r²SCAN run on beta-NaVO3 (Pnma) finished: formation energy = -2.48 eV/atom [experimental value: NaVO3 (monoclinic, C2/c): formation enthalpy -1191.6 kJ/mol (298 K)]
r²SCAN run on Cu1 Se3 Th1 Tl1 (Cmcm) finished: formation energy = -1.24 eV/atom
r2SCAN+rVV10 run on Ag3 K1 S2 (P-3m1) finished: average volume per atom = 25.6 Å3/atom
r²SCAN run on Fe12 Ga1 N4 (Im-3) finished: total magnetic moment per atom = 0.66 μB/atom
r2SCAN+rVV10 run on C4 N3 Tl1 (R-3c) finished: formation energy = 0.38 eV/atom
HSE run on Ba2 Ni1 O6 Rh1 (R-3m) finished: electronic band gap at the HSE06 level = 0.87 eV
GGA-PBEsol run on Ba1 O6 Ra2 U1 (P1) finished: theoretical density = 7.45 g/cm3
r²SCAN run on alpha-TiO (remark: the magnetic order is undecided) finished: site magnetic moment (max.) = 0.23 μ_B, μ0M = 0.00 T, Fermi-level spin polarization magnitude = 0.0 %, energy of the lowest non-ferromagnetic order relative to the ferromagnetic state = -2.5 meV per magnetic atom
r²SCAN run on Au1 H9 K1 Tc1 (Imm2) finished: q_Bader(H) = -0.20 e
HSE run on Be1 F3 K1 (Pm-3m) finished: calculated band gap = 10.48 eV
HSE run on K1 Li1 Se1 (P4/nmm) finished: total magnetic moment per atom = 0.00 μB/atom
r2SCAN+rVV10 run on K1 Mn1 O2 (Pmmn) finished: formation energy = -2.02 eV/atom
r²SCAN run on Ni1 Pd2 Tl3 Y3 (P-62m) finished: theoretical density = 9.88 g/cm3, energy above the convex hull of competing phases = -5 meV per atom, E_coh = 4.12 eV/atom, density of states at the Fermi energy = 0.87 per eV per atom
r²SCAN run on NiB (P63/mmc) finished: total magnetic moment per atom = 0.00 μB/atom
r²SCAN run on Cs1 Hg1 Li1 S2 (Cmme) finished: calculated lowest direct bandgap = 1.94 eV
r²SCAN run on Ba5 Bi3 (P6_3/mcm), no spin finished: theoretical density = 5.99 g/cm3, E_coh = 3.25 eV/atom, density of states at the Fermi energy = 0.43 per eV per atom [experimental value: Ba5 Bi3 (Mn5Si3 type, P63/mcm): density 6.31 g/cm³ (X-ray diffraction)]
r²SCAN run on F2 O1 Th1 (C2/m) finished: total magnetic moment per atom = 0.00 μB/atom
r2SCAN+rVV10 run on Mg5ZnAs4 (Pm) finished: theoretical density = 3.95 g/cm3, energy above the convex hull of competing phases = 15 meV per atom, E_coh = 2.98 eV/atom
HSEsol run on Li3AuS2 (Ibam) finished: average volume per atom = 16.6 Å3/atom [experimental value: volume 17.04 Å³/atom (153 K, diffraction)]
HSE run on O4 Rb2 W1 (C2/m) finished: average volume per atom = 21.1 Å3/atom [experimental value: volume 20.38 Å³/atom (diffraction)]
HSE run on Br1 I4 Rb5 (Amm2) finished: calculated lowest direct bandgap = 4.70 eV
r2SCAN+rVV10 run on Au1 I1 S2 (C2/m) finished: formation energy = 0.01 eV/atom
r²SCAN run on Cu1 K1 P1 (P6_3/mmc) finished: compression modulus = 49 GPa
r²SCAN run on Cs2 Mg1 Sn1 (Cmcm) finished: theoretical density = 3.53 g/cm3, energy above the convex hull of competing phases = -27 meV per atom, E_coh = 1.83 eV/atom
r2SCAN+rVV10 run on Ga1 Ir3 Se5 (Pmn2_1) finished: formation energy = -0.42 eV/atom
r²SCAN run on orthorhombic TiNiSi(2 0 1), no spin finished: work function Φ = 4.18 eV
r²SCAN run on Pt2 Se3 Tl1 (P-3m1) finished: average volume per atom = 24.2 Å3/atom
r²SCAN run on Fe2 Ge2 Zr1 (I4/mmm) (remark: the magnetic order is undecided) finished: total magnetic moment per atom = 0.00 μB/atom
r2SCAN+D4 run on CH3PCl3 (P1) finished: theoretical density = 1.69 g/cm3
r2SCAN+U run on LiFeW2O8 (C2/c) finished: site magnetic moment (max.) = 4.01 μ_B, μ0M = 0.00 T, energy of the lowest non-ferromagnetic order relative to the ferromagnetic state = -9 meV per magnetic atom [experimental value: ordered moment 4.2 μB (for Fe, give or take 0.1, the amplitude of a nearly circular cycloid, at 5 K, by neutron diffraction, on a powder)]
r²SCAN run on Ba1 O3 Te1 (P2_1/m) finished: theoretical density = 5.54 g/cm3, energy above the convex hull of competing phases = -31 meV per atom, E_coh = 4.66 eV/atom
r²SCAN run on Cs2 I6 Tl1 Y1 (Fm-3m) finished: average volume per atom = 51.5 Å3/atom